Computed values

1. CrNi2Al3 [#123], +2% biaxial strain in the (001) plane: PBEsol (remark: not the ground state) volume 12.3 Å³ per atom
2. TaSe2 [#136]: PBEsol volume 22.6 Å³ per atom [measured: TaSe2 (P63/mmc): volume = 21.67 Å³/atom (diffraction)]
3. YAuO2 [P63/mmc], +1% biaxial strain in the (0001) plane: CHGNet 0.3.0+D3(BJ) (machine-learned potential) volume 16.7 Å³ per atom
4. Sc3As2Te [#164]: LAK volume 22.9 Å³ per atom
5. Ge10SiC [#8]: r2SCAN volume 20.5 Å³ per atom
6. C2H2N2S2 [#61]: rVV10 volume 14.0 Å³ per atom [measured: volume = 14.53 Å³/atom (296 K, diffraction)]
7. B2 TiRu [#221], -1.5% uniaxial strain along [111]: MACE-MPA-0 (machine-learned potential) volume 14.5 Å³ per atom [measured: unstrained TiRu (Pm-3m): volume = 14.47 Å³/atom (diffraction)]
8. Li6UO6 [#166], +3% biaxial strain in the (0001) plane: PET-MAD-S 1.6 (machine-learned potential) volume 12.0 Å³ per atom [measured: unstrained Li6UO6 (R-3m): volume = 11.35 Å³/atom (diffraction)]
9. RbPrSe2 [#166]: PBEsol volume 31.5 Å³ per atom [measured: volume = 32.34 Å³/atom (153 K, diffraction)]
10. Pb2Sn2SeS3 [#65], +1% uniaxial strain along [001]: MACE-MPA-0 (machine-learned potential) volume 27.0 Å³ per atom
11. IrAlO4 [#109]: MS-B86bl volume 9.9 Å³ per atom
12. IrNi3SiGe [P-6m2]: LDA volume 11.8 Å³ per atom
13. Pt4In3Sn [#139]: PBEsol volume 17.7 Å³ per atom
14. PtF3 [#150]: mBEEF volume 16.1 Å³ per atom
15. ScRuZn5 [P4/mmm]: r²SCAN+D3(BJ)-ATM volume 16.4 Å³ per atom
16. ScY2Ga2N5 [#44]: r2SCAN volume 14.6 Å³ per atom